1. Ti2VAlC2 (#156), on the lattice of Ti2NbAlC2: HSE density of states N(E) averaged over approximately E_F ± 0.4 eV 0.280 states/eV per atom
2. MgMnCo4Au2N2 (#139): GGA-PBEsol enthalpy of formation -0.20 eV/atom
3. zinc-blende ZnTe, +3% shear strain between [001] and [110]: HLE16 mean electronic dielectric constant ε_∞ 6.381, orientationally averaged refractive index in the long-wavelength limit 2.526; vs expt.: unstrained ZnTe (F-43m): electronic permittivity = 7.28, refractive index = 2.98 (at 632 nm)
4. normal spinel Mg2SnO4: sX-LDA calculated E_g (direct) 3.524 eV
5. SrCaCu2Ga2 (#164): MACE-MPA-0 (machine-learned potential) G_VRH 20.72 GPa, modulus of elasticity (Hill average) 52.86 GPa, elastic stiffness c11 84.95 GPa, elastic stiffness c12 31.86 GPa, elastic stiffness c13 30.59 GPa, elastic stiffness c33 35.98 GPa
6. CsRbThPbS4 (P2/m): r²SCAN atomic volume 31.3 Å³/atom
7. AgCuIn2Se2Te2 (#5): r²SCAN atomic volume 29.1 Å³/atom
8. Pt5S3Se5Te2 (#156), at 6 GPa: r²SCAN+D3(BJ) density of states N(E) averaged over approximately E_F ± 0.4 eV 0.257 states/eV per atom
9. Pd2InF8 (#12): r²SCAN density of states N(E) averaged over approximately E_F ± 0.4 eV 0.224 states/eV per atom
10. Ba2HfS4 (#139), -0.75% biaxial strain in the (001) plane: GGA-PBEsol atomic volume 26.3 Å³/atom
11. Na3Li3TePo2 (#44), +2.25% uniaxial strain along [001], other dimensions held: HISS+SOC calculated electronic band gap 2.04 eV
12. B3N2P (#119): SCAN enthalpy of formation -0.62 eV/atom